Computed values

Q: What does mBEEF give for Sr2CdO3 (space group Immm)?
A: The V/N is 16.8 A^3/atom.

Q: What does DFT (PBEsol) give for ZrTiFe2 (space group P4/mmm)?
A: The V/N is 13.8 A^3/atom.

Q: What does r2SCAN meta-GGA give for silver tellurite (space group P21/c)?
A: The V/N is 15.2 A^3/atom.
As measured, it has a volume of 15.13 Å³/atom (diffraction).

Task: estimate the r2SCAN meta-GGA result for Au2AgZn (space group P4/mmm).
Answer: V/N 16.5 A^3/atom

Q: What does WC give for RbKMg2BiSb (space group Imm2)?
A: The V/N is 33.6 A^3/atom.

Q: What does r2SCAN meta-GGA give for Al2PAs (space group P-1)?
A: The V/N is 17.0 A^3/atom.

Q: What does DFT (PBEsol) give for Cd2Hg2S3Se (space group Pm)?
A: The V/N is 26.0 A^3/atom.

Q: What does r2SCAN meta-GGA give for ZrTa2MoC3 (space group Cm)?
A: The V/N is 12.5 A^3/atom.

Q: What does DFT (PBEsol) give for TaNb2W3 (space group P4/mmm)?
A: The V/N is 16.5 A^3/atom.

Q: What does rigid-ion Morse (force field) give for Ba3ZnNi2O6 (space group C2)?
A: The V/N is 17.2 A^3/atom.

Q: What does PET-OMat-S (machine-learned potential) give for BaCaCoN2 (space group C2/m)?
A: The V/N is 19.4 A^3/atom.

Q: What does rVV10 give for TaW2ReSe8 (space group Pmm2)?
A: The V/N is 21.4 A^3/atom.